Calculations on CrHfN2 (P4/mmm) with DFT (PBE) yield a net magnetic moment of 0.72 μB/atom.

Calculations on LaCo4P12 (Im-3) with DFT (PBE) yield a net magnetic moment of 0.00 μB/atom.

Calculations on FeMnLa2O6 (R-3) with DFT (PBE) yield a net magnetic moment of 0.70 μB/atom.

Calculations on Ru2PbSrO6 (I-42m) (under biaxial strain of +1% in the (110) plane) with DFT (PBEsol) yield a net magnetic moment of 0.31 μB/atom.

With DFT (PBEsol), we obtain for Au2NdGe2 (I4/mmm) a net magnetic moment of 0.69 μB/atom.

With PBEsol+U, we obtain for RuTiPb2O6 (Pmm2) a net magnetic moment of 0.08 μB/atom.

With revTPSS, we obtain for NiFe (R-3m) (keeping the FePd lattice) a net magnetic moment of 1.83 μB/atom. Measurements on unstrained Fe0.5Ni0.5 (alloy, Fm-3m) find a saturation moment per atom of 1.69 μB (experimental value quoted from Swartzendruber et al.).

With DFT (PBEsol), we obtain for a 2D sheet of Ge2MoCrTe6 a net magnetic moment of 0.59 μB/atom.

With DFT (PBE), we obtain for AuFe2Ge2 (Pmma) a net magnetic moment of 0.76 μB/atom.

With DFT (PBEsol), we obtain for GaCo4Ge3 (R3) (under biaxial strain of +2% in the (11-20) plane) a net magnetic moment of 0.13 μB/atom.

Calculations on CoNbSi2 (Pmmm) (keeping the HfCoSi2 lattice) with DFT (PBE) yield a net magnetic moment of 0.00 μB/atom.

Calculations on CuCo (P-6m2) with DFT (PBEsol) yield a net magnetic moment of 0.79 μB/atom.

With rev-vdW-DF2, we obtain for Fe2Pt3Ni3 (Pmmm) a net magnetic moment of 1.16 μB/atom.

Calculations on a sheet of VS2 (on the lattice of WS2) with DFT (LDA) yield a net magnetic moment of 0.00 μB/atom.

With DFT (r2SCAN), we obtain for GeCo (Pm-3m) (magnetic moments reversed on every other (111) plane) a net magnetic moment of 0.00 μB/atom.

Calculations on ReMoS4 (P-6m2) with rev-vdW-DF2 yield a net magnetic moment of 0.07 μB/atom.

Calculations on L12 GaFe3 (Pm-3m) (uniaxially strained by -2.4% along [001], zero transverse strain) with DFT (PBE) yield a net magnetic moment of 1.73 μB/atom.

Calculations on Mo4GdSi2 (P4_2/mnm) with PBE+U yield a net magnetic moment of 1.03 μB/atom.

Calculations on CoAl (Pm-3m) (on the lattice of RuAl) with DFT (r2SCAN) (remark: doubtful) yield a net magnetic moment of 0.18 μB/atom.

Calculations on NiPtCoFe5 (P4/mmm) (+1.6% [010] uniaxial strain) with DFT (r2SCAN) yield a net magnetic moment of 2.11 μB/atom.

With RPBE, we obtain for bcc Fe (Im-3m) a net magnetic moment of 2.30 μB/atom. In the lab, Fe (Im-3m) shows a saturation moment per atom of 2.22 μB (ground state).

Calculations on Ni2HfSnO6 (R3) with RPBE yield a net magnetic moment of 0.40 μB/atom.

With DFT (r2SCAN), we obtain for CrNaAsO4 (P-1) a net magnetic moment of 0.57 μB/atom.

With DFT (LDA), we obtain for Y3TiO6 (P-62m) (+1.5% biaxial strain in the (0001) plane) a net magnetic moment of 0.07 μB/atom.